- Ca2Zn2Bi3 (P-1), In substituting for Bi (next to 1 Bi, 6 Ca and 1 Zn), 1 in 12: r²SCAN+SOC average DOS within approximately ±0.4 eV of the Fermi level 0.186 states/eV per atom
- γ-Ta$_2$Ba$_4$O$_9$ (#176), hydrogen dopant on an oxygen site (5-fold site), 1/18 substitution: PBEsol ΔE$_{sub}$ 5.21 eV
- (110) cubic RuV$_3$ surface (#225), d$_{slab}$ = 4.2 Å: r²SCAN+SOC surface energy per unit area 2.90 J m-2
- trigonal ordered Ba$_{0.5}$Sr$_{0.5}$Al$_2$O$_4$ (#162), neutral barium self-interstitial, simulation box of 42 atoms: DD-PBE0 calculated largest spacing between adjacent energy levels near the Fermi level 6.210 eV, calculated HOMO-LUMO gap 1.608 eV
- orthorhombic AuIrLa$_3$ (#63), neutral hydrogen interstitial defect, simulation box of 30 atoms: optB88-vdW average DOS within approximately ±0.4 eV of the Fermi level 0.932 states/eV per atom
- chalcopyrite CuBS$_2$, lead dopant on a copper site, Pb doping level: 10%: r²SCAN+rVV10 calculated largest spacing between adjacent energy levels near the Fermi level 1.386 eV, calculated HOMO-LUMO gap 0.000 eV; vs lab value: undoped CuBS2 (I-42d): band gap = 3.61 eV (powder, UV-Vis diffuse reflectance)
- rhombohedral Cu$_3$Ni$_2$Mg (#166): HSEsol calculated energy gap 0.00 eV
- monoclinic CrLiS$_2$ (#12), neutral vacant lithium site, simulation box of 32 atoms: PBEsol average outward breathing displacement of the defect's nearest neighbours 0.001 Å, largest displacement of a host atom 0.093 Å
- monoclinic ordered SrSnZn$_{0.5}$Cd$_{0.5}$Sb$_2$ (#8): r2SCAN volume per atom 30.7 Å³ per atom
- tetragonal MgC$_2$ (#136), cobalt dopant on a magnesium site, 1/16 substitution: HSE06 ΔE$_{sub}$ 1.65 eV
- Sc4AgAl3 (Pmmm), neutral Sc-on-Al antisite (site 1 of 2), 32-atom cell: r²SCAN+SOC average DOS within approximately ±0.4 eV of the Fermi level 0.750 states/eV per atom
- Mg2Cd4SeTe5 (Pmm2), neutral Mg vacancy (site 1 of 2), 24-atom cell, from the pure elements: PET-OMat-S (machine-learned potential) defect formation energy 3.41 eV
- monoclinic PdSrPO$_5$ (#15), silver dopant on a palladium site, 1/4 substitution: PBEsol+DMFT largest paramagnetic-state d-shell local moment at long times 0.956 μB, maximum equal-time d-shell moment 1.287 μB
- (010) monoclinic FrSeO$_2$F surface (#11), d$_{slab}$ = 16.5 Å: HSE06 IP 7.35 eV
- tetragonal Al$_3$Ru$_4$Ti (#139), neutral vacant titanium site, supercell size: 32 atoms, reference: pure elements: mBEEF (remark: doubtful: it includes the strain energy of another functional's geometry) defect formation energy 5.76 eV
- tetragonal CuPt$_3$Ca$_2$As$_4$ (#115): r²SCAN+SOC average DOS within approximately ±0.4 eV of the Fermi level 0.339 states/eV per atom
- cubic AlMn$_2$Mo (#225): PBEsol average DOS within approximately ±0.4 eV of the Fermi level 0.841 states/eV per atom, near-E$_F$ spin polarization -48.31 %, max. atomic spin moment m$_s$ 0.641 μB
- cubic CoNbGe (#216): SevenNet-0 (machine-learned potential) longitudinal sound speed in the polycrystalline material 5.023 km s⁻¹, isotropic aggregate V$_S$ 1.987 km s⁻¹, Debye temperature Θ$_D$ from the average sound velocity 265.9 K
- ilmenite-type ZnSiO$_3$ (#148), ruthenium dopant on a silicon site, 1/8 substitution: PBEsol calculated largest spacing between adjacent energy levels near the Fermi level 1.654 eV, calculated HOMO-LUMO gap 0.212 eV
- orthorhombic Al$_4$CuNiWRu (#42): HSE06 (remark: doubtful: it includes the strain energy of another functional's geometry) E$_{form}$ -0.43 eV/atom
- monoclinic Pb$_2$Sn$_2$MgSe$_5$ (#8): HSE06 mixing energy relative to MgPb$_4$Se$_5$ and MgSn$_4$Se$_5$ in the C2/m structure 0.307 meV per atom
- tetragonal CuAgYLa (#99), zinc dopant on a copper site, 1/8 substitution: vdW-DF2 (remark: doubtful: it includes the strain energy of another functional's geometry) ΔE$_{sub}$ -0.17 eV
- T′-phase CuLa$_2$O$_4$, lithium dopant on a copper site, 1/5 substitution: HSE06 average DOS within approximately ±0.4 eV of the Fermi level 0.083 states/eV per atom
- (001) monoclinic NaO$_4$I surface (#15), d$_{slab}$ = 8.8 Å: revTPSS electron affinity (EA) 5.71 eV
- SrMgPd2 (R-3m), (11-20) surface, 13.5 Å film: BEEF-vdW average DOS within approximately ±0.2 eV of the Fermi level 0.457 states/eV per atom
- tetragonal InRh$_4$Sr$_2$As$_3$ (#115), neutral vacant rhodium site (site 1 of 3), supercell size: 30 atoms, reference: pure elements: PBEsol defect formation energy 1.16 eV
- (010) orthorhombic CoTi surface (#62), d$_{slab}$ = 8.1 Å: HSE06 calculated energy gap 0.00 eV; vs lab value: bulk CoTi (Pm-3m): band gap = 0 eV (a metal, no gap)
- triclinic ordered Zn$_{0.5}$Cd$_{0.5}$N$_6$ (#1): r2SCAN volume per atom 14.9 Å³ per atom
- (11$\bar{2}$0) hexagonal BiSnAu$_2$ surface (#187), d$_{slab}$ = 4.5 Å: PBEsol average DOS within approximately ±0.2 eV of the Fermi level 0.425 states/eV per atom
- tetragonal Co$_8$Ta (#139), neutral vacant cobalt site (next to 10 Co and 2 Ta), 27-atom supercell, Ta-rich conditions: BEEF-vdW (remark: doubtful: it includes the strain energy of another functional's geometry) defect formation energy 1.63 eV
- monoclinic P$_2$Se (#11), antimony dopant on a selenium site, 1/8 substitution: BEEF-vdW ΔE$_{sub}$ 0.71 eV
- (110) tetragonal Cr$_2$WTiN$_2$ surface (#99), d$_{slab}$ = 4.1 Å: r²SCAN+rVV10 work function φ 4.06 eV